C₁₃H₉BrO (P-1) by DFT (r2SCAN) => E_g (r2SCAN, no SOC) 3.10 eV
AgBiO2 (P21/m) by DFT (r2SCAN) => E_g (r2SCAN, no SOC) 1.94 eV
C₁₅H₁₃N₃O₄ (P2₁) by DFT (r2SCAN) => E_g (r2SCAN, no SOC) 1.75 eV
LiCu₂AsS₄ (I-42m) by DFT (r2SCAN) => E_g (r2SCAN, no SOC) 0.83 eV
SrLaCuS₃ (Cmcm) by DFT (r2SCAN) => E_g (r2SCAN, no SOC) 1.69 eV [measured: SrLaCuS3 (alloy, Pnma): band gap = 1.86 eV (diffuse reflectance)]
Cs2LiGa3F12 (R-3m) by DFT (r2SCAN) => E_g (r2SCAN, no SOC) 6.61 eV
Cu₆Zn₃As₄S₁₂ (P1) by DFT (r2SCAN) => E_g (r2SCAN, no SOC) 0.99 eV
RbNaPbCl₆ (P312) by DFT (r2SCAN) => E_g (r2SCAN, no SOC) 2.14 eV